Computed values

r2SCAN+U+rVV10 predicts that monoclinic CoHF$_3$ (#14) has a maximum spin moment within an atomic sphere of 2.64 μB and an altermagnetic stabilisation energy, min E$_{other}$ − min E$_{AM}$ of -0.4 meV per magnetic atom.
r2SCAN+U gives inverse spinel nickel aluminate (#91) a maximum spin moment within an atomic sphere of 1.68 μB and an altermagnetic stabilisation energy, min E$_{other}$ − min E$_{AM}$ of -5.7 meV per magnetic atom.
r2SCAN gives monoclinic Co$_7$NiP$_4$ (#6) a maximum spin moment within an atomic sphere of 1.34 μB.
r2SCAN gives tetragonal Zr$_2$MnAl (#123) a maximum spin moment within an atomic sphere of 3.75 μB.
r2SCAN gives tetragonal CeIrAl$_4$Si$_2$ (#123) a maximum spin moment within an atomic sphere of 0.93 μB. As measured, it has an ordered moment of 1.41 μB (for Ce, at 3.2 K, by neutron diffraction, on a powder).
r2SCAN+U gives K3ZnNi2F9 (P4/mmm) a maximum spin moment within an atomic sphere of 1.74 μB.
r2SCAN+U predicts that tetragonal Ba$_4$Sn$_3$MoO$_{12}$ (#139) has a maximum spin moment within an atomic sphere of 1.12 μB.
r2SCAN+rVV10 predicts that monoclinic Cs$_3$CePu$_2$S$_6$ (#12) has a maximum spin moment within an atomic sphere of 4.75 μB.
r2SCAN gives tetragonal Ru$_2$TaSn (#139) a maximum spin moment within an atomic sphere of 0.57 μB.
r2SCAN+rVV10 predicts that tetragonal PuSbTe (#129) has a maximum spin moment within an atomic sphere of 4.97 μB.
r2SCAN gives TiFeIrGe (F-43m) a maximum spin moment within an atomic sphere of 2.08 μB.
r2SCAN+U gives tetragonal FeV$_2$O$_6$ (#102) a maximum spin moment within an atomic sphere of 3.92 μB and an altermagnetic stabilisation energy, min E$_{other}$ − min E$_{AM}$ of -20 meV per magnetic atom.
r2SCAN gives U2Ni2Sn (P4/mbm) a maximum spin moment within an atomic sphere of 2.00 μB and an altermagnetic stabilisation energy, min E$_{other}$ − min E$_{AM}$ of -5.4 meV per magnetic atom.
r2SCAN+U predicts that cubic NiPtF$_6$ (#225) has a maximum spin moment within an atomic sphere of 1.74 μB.
r2SCAN predicts that AgCrSe2 (R3m) has a maximum spin moment within an atomic sphere of 2.93 μB. Measurements on it find an ordered moment of 2.7 μB (for Cr, neutron diffraction).
r2SCAN+rVV10 gives C10H14CoN8O2 (P-1) a maximum spin moment within an atomic sphere of 2.58 μB.